According to PET-MAD-S 1.6+D3(BJ) (machine-learned potential), LiGaSiO$_4$ in C2/m (under 12 GPa pressure) has a volume per atom of 8.6 Å^3/atom. In experiments on LiGaSiO4 (R3) at ambient pressure, the volume is 11.64 Å³/atom (diffraction).
According to rev-vdW-DF2, PdSb$_4$ in Ccce has a volume per atom of 25.2 Å^3/atom.
According to DFT-PBEsol, CsCl-type NiGa has a volume per atom of 11.9 Å^3/atom. Experiment gives it a volume of 12.02 Å³/atom (diffraction).
At the PET-MAD-S 1.6 (machine-learned potential) level, TaNbCN in P3m1 ((10$\bar{1}$0) plane strained biaxially by -1.2%) shows a volume per atom of 13.5 Å^3/atom.
At the DFT-PBE level, In$_6$PAs$_4$Sb in R3 shows a volume per atom of 30.1 Å^3/atom.
At the DFT-PBEsol level, LiLaMo$_2$O$_8$ in I$\bar{4}$ (under 4 GPa pressure) shows a volume per atom of 12.4 Å^3/atom.
According to PET-OMat-S (machine-learned potential), AlLuO$_3$ in P3m1 has a volume per atom of 12.2 Å^3/atom.
According to PBE+D3, GaAl2Sb3 in P3m1 has a volume per atom of 29.7 Å^3/atom.
According to EAM (force field), Fe$_3$Co$_5$ in Pmm2 (under uniaxial strain of -0.75% in the [001] direction) has a volume per atom of 11.3 Å^3/atom.
According to DFT-PBEsol, normal spinel Mg$_2$TiO$_4$ in Fd$\bar{3}$m has a volume per atom of 10.5 Å^3/atom.
According to MACE-MPA-0 (machine-learned potential), YTaO4 in P-4m2 (at 3 GPa) has a volume per atom of 11.5 Å^3/atom. As measured, YTaO4 (P2/c) at ambient pressure has a volume of 12.22 Å³/atom (diffraction).
At the DFT-PBEsol level, Sb$_3$GaP$_4$ in Cm shows a volume per atom of 21.3 Å^3/atom.
At the GFN1-xTB (tight binding) level, ZrTi$_3$O$_8$ in P$\bar{4}$m2 (under uniaxial strain of -1.5% in the [001] direction) shows a volume per atom of 10.9 Å^3/atom.
According to DFT-r2SCAN, SrMnSbF in P4/nmm ((001) plane strained biaxially by +0.75%) has a volume per atom of 22.3 Å^3/atom.
According to DFT (LDA), vacancy-ordered double perovskite Cs$_2$PtI$_6$ ((111) plane strained biaxially by +0.8%) has a volume per atom of 36.1 Å^3/atom. Measurements on unstrained Cs2PtI6 (Fm-3m) find a volume of 38.59 Å³/atom (diffraction).
At the DFT-PBE level, TaVS$_5$ in Pm shows a volume per atom of 22.2 Å^3/atom.
At the r²SCAN+D3(BJ) level, beta-MgCl$_2$ ((0001) plane strained biaxially by +1%) shows a volume per atom of 22.4 Å^3/atom. As measured, unstrained MgCl2 (P-3m1) has a volume of 22.68 Å³/atom (diffraction).
At the DFT (LDA) level, GaGeSbSe$_4$ in I$\bar{4}$m2 (under 6 GPa pressure) shows a volume per atom of 21.1 Å^3/atom.
According to rev-vdW-DF2, PtAs2 in Pa-3 has a volume per atom of 18.6 Å^3/atom. In experiments on it, the volume is 17.70 Å³/atom (diffraction).
At the PBE+D3(BJ) level, NbMo2TaS8 in P-6m2 (at 2 GPa) shows a volume per atom of 17.4 Å^3/atom.
At the MACE-MPA-0 (machine-learned potential) level, BaMnSb$_2$ in I4/mmm (under uniaxial strain of -1.5% in the [110] direction) shows a volume per atom of 30.6 Å^3/atom. Experiment gives unstrained BaMnSb2 (I4/mmm) a volume of 31.22 Å³/atom (diffraction).
At the PET-OMAD-S (machine-learned potential) level, delafossite CuTaN2 in R-3m shows a volume per atom of 12.2 Å^3/atom. In the lab, it shows a volume of 12.38 Å³/atom (293 K, diffraction).
According to DFT-PBE, Li2TaSbN4 in C2/m has a volume per atom of 11.2 Å^3/atom.
At the DFT-PBEsol level, In$_2$Te$_5$ in I4/m shows a volume per atom of 33.2 Å^3/atom. Experimentally, In2Te5 (C2/c) has a volume of 35.19 Å³/atom (diffraction).